DFT results

F7MoSrZn (P21/c); DFT (r2SCAN); K0 42 GPa
NTi2 (Fd-3m); DFT (r2SCAN); net spin moment 0.00 Bohr magnetons per atom
OTeZn2 (I-42d); hybrid DFT (HSE06); calculated energy band gap 1.02 eV
chalcopyrite BCuS2, bands: hse06, direction: fastest, kelvin: 300, field: 100, length: 50, screening: 0.039; ensemble Monte Carlo (on r2SCAN's valleys corrected by HSE06, with an input set by hand) (remark: with an input chosen by hand); electron drift mobility in the field direction from Monte Carlo simulation 530 cm² V⁻¹ s⁻¹
Fe2HfSi2(100) (Pbcm); DFT (r2SCAN); surface formation energy 2.12 J/m^2
rock-salt PbTe(110); DFT (r2SCAN); surface formation energy 0.28 J/m^2
Sc5P2S4 (C2/m); DFT (r2SCAN); K0 86 GPa
chalcopyrite AgAlS2 (I-42d); DFT (r2SCAN); volume per atom 21.2 Å³ per atom [experiment: volume = 20.80 Å³/atom (diffraction)]